We ran r2SCAN on triclinic FrTlSn2Po6 (No. 1) and found that its heat of formation is -0.28 eV atom⁻¹.
When monoclinic La2O2(CO3) (No. 5) is calculated with r2SCAN+rVV10, the heat of formation is -3.05 eV atom⁻¹.
When NaCl-type FeN is calculated with r2SCAN, the largest atom-resolved magnetic moment is 3.58 Bohr magnetons, the net magnetization is 0.00 T, the modulus of the electron spin polarization P(EF) is 0.0 % and the magnetic energy difference ΔE = E_other − EFM (lowest-energy other order) is -62 meV per magnetic atom.
When cubic CoIrBe2 (No. 225) is calculated with r2SCAN, the largest atom-resolved magnetic moment is 1.37 Bohr magnetons, the net magnetization is 0.00 T, the modulus of the electron spin polarization P(EF) is 0.0 % and the magnetic energy difference ΔE = E_other − EFM (lowest-energy other order) is -39 meV per magnetic atom.
When KAuI3 (P21/c) is calculated with PBE, the mass per unit volume is 4.84 g/cm^3, the decomposition energy ΔEd (compound minus competing phases) is -10 meV atom⁻¹ and the E_coh per atom is 2.24 eV atom⁻¹.
When Sm2Mg7Sb7 (P-3m1) is calculated with r2SCAN, the heat of formation is -0.67 eV atom⁻¹.
We ran r2SCAN on monoclinic Ni4B3 and found that its mass per unit volume is 7.60 g/cm^3, its decomposition energy ΔEd (compound minus competing phases) is -16 meV atom⁻¹, its E_coh per atom is 5.59 eV atom⁻¹ and its total density of states (TDOS) at EF is 0.39 per eV per atom. Measurements on it find a density of 7.43 g/cm³ (monoclinic, theoretical density).
When orthorhombic IrF4 (No. 43) is calculated with PBE, the average volume per atom is 13.9 Å³/atom.
We ran PBE on V2O(PO4) (Fddd) and found that its mass per unit volume is 3.89 g/cm^3, its decomposition energy ΔEd (compound minus competing phases) is 33 meV atom⁻¹, its E_coh per atom is 5.89 eV atom⁻¹ and its total density of states (TDOS) at EF is 0.72 per eV per atom.
We ran PBE on A15 Nb3Sb and found that its computed VBM–CBM gap is 0.00 eV. Experiment gives Nb3Sb (Pm-3n) a band gap of 0 eV (a metal, no gap).
We ran r2SCAN on monoclinic CsTi2Cl7 (No. 13) and found that its total magnetic moment per atom is 0.00 μ_B/atom.
We ran r2SCAN+D4 on triclinic C2HO2NS2 (No. 2) and found that its computed VBM–CBM gap is 3.38 eV.
When monoclinic HgPtS2 (No. 14) is calculated with r2SCAN, the average volume per atom is 21.1 Å³/atom.
We ran r2SCAN on KPt4BeAs2 (P4/mmm) and found that its average volume per atom is 18.8 Å³/atom.
We ran r2SCAN on hexagonal LaBeSi (No. 194) and found that its mass per unit volume is 4.75 g/cm^3, its E_coh per atom is 4.75 eV atom⁻¹ and its total density of states (TDOS) at EF is 0.471 per eV per atom.
We ran r2SCAN+U on cubic Ba2YCrO6 (No. 225) and found that its mass per unit volume is 6.11 g/cm^3 and its decomposition energy ΔEd (compound minus competing phases) is 96 meV atom⁻¹.
When tetragonal Ti4Nb13 (No. 87) is calculated with PBEsol, the mass per unit volume is 7.90 g/cm^3 and the total density of states (TDOS) at EF is 1.61 per eV per atom.
We ran HSE06 on thortveitite-type Lu2Si2O7 and found that its computed smallest valence-to-conduction band separation at the same k-point is 6.51 eV, its mass per unit volume is 6.20 g/cm^3 and its decomposition energy ΔEd (compound minus competing phases) is -25 meV atom⁻¹. In experiments on it, the optical gap is 7.15 eV (10 K, exciton peak in synchrotron VUV luminescence excitation) and the density is 6.23 g/cm³ (thortveitite type, monoclinic).
We ran r2SCAN+D4 on cubic IrSbTe (No. 198) and found that its average volume per atom is 22.1 Å³/atom.
When Sr2ScReO6 (P21/c) is calculated with r2SCAN, the largest atom-resolved magnetic moment is 0.89 Bohr magnetons, the net magnetization is 0.00 T and the magnetic energy difference ΔE = E_other − EFM (lowest-energy other order) is -8.7 meV per magnetic atom.
When chalcopyrite CdSiAs2 (I-42d) is calculated with HSEsol, the average volume per atom is 23.3 Å³/atom.
When orthorhombic CsRbPt (No. 62) is calculated with HSE06 with spin-orbit coupling, the HSE06+SOC band gap is 2.04 eV, the valence-band-edge spin splitting calculated with HSE06 is 0.000 meV, the Rashba spin-orbit coupling parameter at the top of the valence band in HSE06 is 0.00 eV Å, the spin splitting at the bottom of the conduction band with the HSE06 hybrid functional is 0.000 meV, the Rashba parameter at the conduction band minimum (HSE06) is 0.00 eV Å and the valence-band-edge valley splitting calculated with HSE06 is 0.000 meV.
We ran r2SCAN+U on rhombohedral LiAsO3 (No. 161) and found that its total magnetic moment per atom is 0.00 μ_B/atom.
We ran r2SCAN on CrMnFe4As2 (P4/nmm) (remark: the magnetic order is undecided) and found that its total magnetic moment per atom is 0.82 μ_B/atom.